{"compound": "MgCdTe2", "space_group": "R3m", "method": "MACE-MPA-0 (machine-learned potential)", "lowest optical phonon at the zone centre (negative if imaginary) [cm⁻¹]": 30.82}
{"compound": "MgSe2", "space_group": "C2/m", "method": "PBEsol", "lowest optical phonon at the zone centre (negative if imaginary) [cm⁻¹]": 104.2}
{"compound": "GaAl2BSb4", "space_group": "R3m", "method": "PET-OMat-S (machine-learned potential)", "lowest optical phonon at the zone centre (negative if imaginary) [cm⁻¹]": 41.04}
{"compound": "NbLa2AsO8", "space_group": "I-4m2", "system": "-1% biaxial strain in the (100) plane", "method": "HSE06", "calculated band gap [eV]": 6.05}
{"compound": "Mg4ZnS2Se3", "space_group": "Imm2", "system": "+0.75% biaxial strain in the (001) plane", "method": "r2SCAN", "volume [Å³/atom]": 24.2}
{"compound": "cubic zinc dioxide", "system": "+0.5% biaxial strain in the (110) plane", "method": "r2SCAN+D4", "energy relative to the unstrained cell [meV/atom]": 0.414, "mean in-plane stress, positive in tension [GPa]": 1.381}
{"compound": "A15 V3Ge", "space_group": "Pm-3n", "system": "-1.5% uniaxial strain along [001], other dimensions held", "method": "PBEsol", "remark": "without LO-TO splitting", "highest zone-center phonon frequency [cm-1]": 299}
{"compound": "ordered HgS0.25Te0.75", "space_group": "R3m", "method": "PBEsol", "calculated band gap [eV]": 0.00}
{"compound": "Bi2MgSr2", "space_group": "Cmc21", "method": "PBEsol", "mean electron effective mass [m_e]": 0.05}
{"compound": "Ag3PdN", "space_group": "Pm-3m", "method": "HSE12s+SOC", "density of states within about 0.2 eV of the Fermi level [states/eV per atom]": 0.045}
{"compound": "2H-barium nickel trioxide", "space_group": "P63/mmc", "system": "+1% biaxial strain in the (0001) plane", "method": "rev-vdW-DF2", "volume [Å³/atom]": 13.7, "measured": "unstrained BaNiO3 (P63/mmc): volume 13.20 Å³/atom (diffraction)"}
{"compound": "SnPbIn2KRb", "space_group": "Imm2", "method": "MACE-MPA-0 (machine-learned potential)", "bulk modulus [GPa]": 14}
{"compound": "ordered Sr0.5Ca0.5AgCuSi2", "space_group": "C222", "method": "r2SCAN", "volume [Å³/atom]": 18.2}
{"compound": "ordered SnS0.5Te1.5", "space_group": "Cm", "method": "HISS", "calculated smallest direct gap [eV]": 1.299}
{"compound": "In2AlGa3P4Sb2", "space_group": "Cm", "method": "r2SCAN", "volume [Å³/atom]": 24.9}
{"compound": "BiAsO4", "space_group": "I41/a", "method": "MACE-MPA-0 (machine-learned potential)", "remark": "without LO-TO splitting", "highest zone-center phonon frequency [cm-1]": 752}
{"compound": "LaTeO", "space_group": "I4/mmm", "method": "PBEsol", "elastic constant C33 [GPa]": 109.5, "elastic constant C44 [GPa]": 6.60, "Poisson's ratio (Hill average)": 0.360}
{"compound": "Ag2SnCdCl6", "space_group": "R3", "method": "HSE06", "remark": "without LO-TO splitting", "highest zone-center phonon frequency [cm-1]": 241}
{"compound": "Ti2CP", "space_group": "P63/mmc", "method": "PBEsol", "elastic constant C33 [GPa]": 364.7, "elastic constant C44 [GPa]": 186.4, "Poisson's ratio (Hill average)": 0.276, "longitudinal speed of sound in a polycrystal [km/s]": 8.468, "transverse speed of sound in a polycrystal [km/s]": 4.708, "elastic Debye temperature [K]": 677.5}
{"compound": "WTi2", "space_group": "P-3m1", "method": "RPA@r2SCAN", "formation energy [eV/atom]": 0.04}
{"compound": "NiCuNbMg", "space_group": "F-43m", "method": "rMS-RPBEl", "volume [Å³/atom]": 14.4}
{"compound": "GaRbGeBrCl5", "space_group": "P1", "method": "MACE-MPA-0 (machine-learned potential)", "formation energy [eV/atom]": -1.29}
{"compound": "ordered Ti3ZnAl0.5In1.5", "space_group": "I4mm", "method": "PBEsol", "formation energy [eV/atom]": -0.24}
{"compound": "Sn2CuPd2", "space_group": "C2/m", "method": "r2SCAN+SOC", "density of states within about 0.4 eV of the Fermi level [states/eV per atom]": 0.276}
{"compound": "Mo2TiTe6", "space_group": "R-3", "method": "rVV10", "lowest optical phonon at the zone centre (negative if imaginary) [cm⁻¹]": -49.96}
{"compound": "Sc2SbTe", "space_group": "P-6m2", "method": "rSCAN", "formation energy [eV/atom]": -1.27}
{"compound": "AuSr2Sb", "space_group": "Amm2", "method": "vdW-DF3-opt2", "volume [Å³/atom]": 31.3}
{"compound": "NaCdP", "space_group": "F-43m", "method": "SOGGA", "bulk modulus [GPa]": 53}
{"compound": "HfCuSn", "space_group": "F-43m", "method": "HSE06", "bulk modulus [GPa]": 117}
{"compound": "Sb4O7", "space_group": "P-1", "method": "r2SCAN-L", "hole mass (harmonic mean over directions) [m_e]": 1.852}
{"compound": "SnSi5C6", "space_group": "P3m1", "method": "PBEsol", "bulk modulus [GPa]": 201}
{"compound": "Hf2MgC", "space_group": "R3m", "method": "PBEsol", "resistivity times mean free path, ρλ (mean over directions) [10⁻¹⁶ Ω m²]": 15.43, "resistivity times mean free path, ρλ (in the basal plane) [10⁻¹⁶ Ω m²]": 13.15, "resistivity times mean free path, ρλ (along c) [10⁻¹⁶ Ω m²]": 23.62, "Poisson's ratio (Hill average)": 0.350}